r2SCAN gives cubic perovskite CsCdCl3 ((001) biaxial strain, ε = +3%) (remark: without LO-TO splitting) an ω_max(Γ) of 259 cm^-1.
HSE06 gives Pt2CuAl (space group Cmmm) a density of electronic states g(E) within roughly 0.2 eV on either side of the Fermi level of 0.213 states/eV per atom, an average electron speed at the Fermi level of 10.36 10⁵ m/s and a total energy with respect to the I4/mmm structure of 57.19 meV atom⁻¹.
PET-OMat-S (machine-learned potential) gives InGaPSb (space group R3m) a cell volume per atom of 28.3 Å3/atom.
M06-2X gives Cd6S3Se2Te (space group P31m) a calculated E_g^dir of 3.817 eV.
LDA predicts that fluorite CaF2 has a cell volume per atom of 12.7 Å3/atom. In experiments on CaF2 (Fm-3m), the volume is 13.59 Å³/atom (diffraction).
PBEsol gives Re5Ga (space group Cmmm) ((100) biaxial strain, ε = +3%) a density of electronic states g(E) within roughly 0.2 eV on either side of the Fermi level of 1.047 states/eV per atom, an E_strain of 28.22 meV atom⁻¹ and a mean in-plane stress σ_∥ (positive = tensile) of 9.422 GPa.
PBEsol gives MgCd2Zn5Se8 (space group P3m1) (remark: without LO-TO splitting) an ω_max(Γ) of 319 cm^-1.
PBEsol predicts that BaNiCuSi (space group P63mc) has a wavenumber of the lowest-lying optical phonon at the Brillouin zone centre (negative if imaginary) of 37.94 cm^-1, a phonon contribution to the basal-plane electrical resistivity at 300 K of 13.73 μΩ·cm, a c-axis ρ_e-ph at 300 K of 144.5 μΩ·cm, an electron-phonon coupling parameter of 0.371 and a mean free path l_e of conduction electrons at 300 K of 7.038 nm.